DFT (LDA) predicts that LaB2C (R-3m) has a volume of 12 Å³/atom.

vdW-DF-C09 predicts that Ag3CuSe2 (R32) (-1.5% biaxial strain in the (11-20) plane) has a volume of 21 Å³/atom.

DFT-r2SCAN gives Y4BSeS2 (Imma, no. 74) (Imma configuration, 62% heteroatomic pairs) a volume of 21 Å³/atom.

DFT-PBEsol gives Lu3As2Se (P-3m1) a volume of 22 Å³/atom.

DFT-r2SCAN predicts that CaZn2O3 (Immm, no. 71) (at p = 20 GPa) has a volume of 10 Å³/atom.

DFT-PBEsol gives Y3PdIn5 (P-62m, no. 189) (+1.5% axial strain in the [1-100] direction) a volume of 23 Å³/atom.

SCAN+rVV10 predicts that 3R graphite (C) (+2.4% axial strain in the [1-100] direction) has a volume of 9 Å³/atom. As measured, unstrained C (R-3m) has a volume of 8.74 Å³/atom (diffraction).

MACE-MPA-0 (machine-learned potential) gives MnFe4Co2Pd (P42/mmc, no. 131) a volume of 12 Å³/atom.

DFT-r2SCAN predicts that ScAuSn (Pnma, no. 62) has a volume of 21 Å³/atom. Experimentally, ScAuSn (F-43m) has a volume of 22.04 Å³/atom (diffraction).

r²SCAN+rVV10 gives SiMnSe4 (C2/m, no. 12) ((100) biaxial strain, ε = +0.5%) a volume of 21 Å³/atom.

TM predicts that AuSn2Bi (P4/mmm, no. 123) has a volume of 25 Å³/atom.

DFT-PBEsol gives Cr2HfZr2S8 (C2/m) a volume of 19 Å³/atom.

DFT-r2SCAN predicts that Mn2Rh3Sb (P-3m1) (-1.5% biaxial strain in the (0001) plane) has a volume of 15 Å³/atom.

DFT-r2SCAN predicts that Cu4ScInAl2S4Se4 (C2, no. 5) has a volume of 21 Å³/atom.

LAK gives LaYAl2O6 (Imm2, no. 44) (at p = 6 GPa) a volume of 10 Å³/atom.

DFT-PBEsol gives InGaO3 (P61) (-1% uniaxial strain along [0001]) a volume of 16 Å³/atom. Measurements on unstrained InGaO3 (P63/mmc) find a volume of 11.42 Å³/atom (diffraction).

HSE06+D3 predicts that N3I (Cmc21, no. 36) (at p = 4 GPa) has a volume of 17 Å³/atom.

DFT-PBEsol predicts that ZrTiSi (P4/nmm, no. 129) has a volume of 17 Å³/atom.

DFT-PBEsol predicts that BaSrZr2O6 (Amm2, no. 38) ((100) biaxial strain, ε = +1%) has a volume of 15 Å³/atom.

DFT-HSE06 gives beta-CuGaO2 ((010) biaxial strain, ε = -0.8%) a volume of 12 Å³/atom. Experiment gives unstrained CuGaO2 (Pna21) a volume of 11.90 Å³/atom (293 K, diffraction).

DFT (LDA) gives NbFeAs (P-62m) (remark: not the ground state) a volume of 13 Å³/atom.

DFT-PBEsol predicts that Ta5C3As2 (R-3m) has a volume of 13 Å³/atom.

PET-OMat-S (machine-learned potential) gives Co (R-3m, no. 166) a volume of 11 Å³/atom. Measurements on Co (Fm-3m) find a volume of 11.13 Å³/atom (291 K, diffraction).

DFT-HSE06 gives BaCaTaNbO6 (F-43m, no. 216) (+1% axial strain in the [001] direction) a volume of 13 Å³/atom.